Task: estimate the PET-OMat-S (machine-learned potential) result for a sheet of VSSe.
Answer: energy of formation -0.79 eV/atom

Q: What does DFT-PBE give for Ti₂NbCN₂ (P3m1) (remark: doubtful: it includes the strain energy of another functional's geometry)?
A: The energy of formation is -1.45 eV/atom.

Task: estimate the rev-vdW-DF2 result for WGeSiO₆ (P2).
Answer: shortest distance from W to its first shell of neighbours 1.751 Å and longest distance from W to its first shell of neighbours 1.847 Å

Task: estimate the hybrid DFT (HSE06) result for Sn5Pb3O8 (P4mm).
Answer: calculated band gap 0.38 eV

Q: What does SevenNet-0 (machine-learned potential) give for Sr₂TiNbO₆ (P4/mmm)?
A: The volume is 13.0 Å³/atom.

Task: estimate the PET-MAD-S 1.6+D3(BJ) (machine-learned potential) result for ordered AlP₀.₃₇₅As₀.₆₂₅ (R3m).
Answer: volume 21.7 Å³/atom

Task: estimate the DFT-PBEsol result for LaSnAlTiO6 (F-43m) (+1% uniaxial strain along [111]) (remark: doubtful: the cell's symmetry or starting geometry may have kept it from a lower structure).
Answer: calculated band gap 1.91 eV

Task: estimate the hybrid DFT (HSE06) result for an isolated sheet of Bi₃SbS₆ (remark: doubtful).
Answer: ionization energy 6.54 eV

Task: estimate the DFT (r2SCAN) result for C40 CrSi₂ (+2.4% uniaxial strain along [0001]).
Answer: volume 11.7 Å³/atom
When unstrained CrSi2 (P6422) is measured, the volume is 12.02 Å³/atom (diffraction).

Task: estimate the PET-OMat-S (machine-learned potential) result for ZnSiN2 (P3m1) (+1.2% biaxial strain in the (0001) plane).
Answer: lowest optical phonon at the zone centre (negative if imaginary) 182.0 cm⁻¹

Task: estimate the GFN1-xTB (tight binding) result for GaAs (I4mm) (at 1.5 GPa).
Answer: shear modulus (Hill average) 25.74 GPa and Young's modulus (Hill average) 67.64 GPa
Experiment gives GaAs (F-43m) at ambient pressure a shear modulus of 47 GPa (polycrystal, 298 K) and a Young's modulus of 116 GPa.

Task: estimate the DFT (r2SCAN) result for Co₄GaGe₃ (R3).
Answer: net moment 0.38 μB/atom

Q: What does DFT (r2SCAN) give for LaScB₂Se₆ (R3̄)?
A: The density is 4.419 g/cm³, the mean distance to the nearest neighbour is 2.135 Å, the lattice constant a is 6.478 Å, the lattice constant c is 21.07 Å and the mean distance from the Se site to its first shell of neighbours is 1.950 Å.

Q: What does DFT-PBEsol give for Li3Co2NbO6 (C2/m)?
A: The volume is 9.2 Å³/atom.

Task: estimate the DFT-PBEsol result for HfSiC₂ (P3m1).
Answer: volume 13.0 Å³/atom

Q: What does LAK give for SrPbF₄ (P4/nmm)?
A: The calculated band gap is 4.62 eV.

Task: estimate the PBE+D3(BJ) result for CdO (P4/nmm).
Answer: lowest optical phonon at the zone centre (negative if imaginary) -217.1 cm⁻¹

Q: What does DFT-PBEsol give for CdAs (Pbca) (+0.8% biaxial strain in the (001) plane)?
A: The lattice constant a is 6.008 Å, the lattice constant b is 7.882 Å, the lattice constant c is 7.963 Å, the density is 6.600 g/cm³, the mean distance to the nearest neighbour is 2.550 Å and the shortest distance from Cd to its first shell of neighbours is 2.639 Å.
In the lab, CdAs (Pbca) shows a = 5.993, b = 7.819, c = 8.011 Å (powder, X-ray diffraction, on the paper's own axes). In the lab, unstrained CdAs (orthorhombic, Pbca) shows a density of 6.63 g/cm³.

Task: estimate the DFT-PBE result for YPb₃ (Pm3̄m).
Answer: elastic constant C44 18.26 GPa, Poisson's ratio (Hill average) 0.407, longitudinal speed of sound in a polycrystal 2.483 km/s, transverse speed of sound in a polycrystal 0.984 km/s and elastic Debye temperature 107.6 K

Task: estimate the DFT-PBEsol result for orthorhombic KNbO₃ (+2.25% shear strain between [100] and [010]).
Answer: shortest distance from K to its first shell of neighbours 2.738 Å

Q: What does AM05 give for MgCu₃ (Cmmm) (remark: doubtful: it includes the strain energy of another functional's geometry)?
A: The energy of formation is 0.06 eV/atom.

Task: estimate the DFT (LDA) result for MgCo₆Ge₆ (P6/mmm) (+1.2% uniaxial strain along [11-20]).
Answer: density of states within about 0.4 eV of the Fermi level 0.631 states/eV per atom

Q: What does DFT-PBEsol give for ZnPbS₂ (Pmmn)?
A: The volume is 20.8 Å³/atom.

Q: What does DFT-PBE give for PbSi₅C₆ (P3m1) (-1.2% biaxial strain in the (0001) plane)?
A: The volume is 11.5 Å³/atom.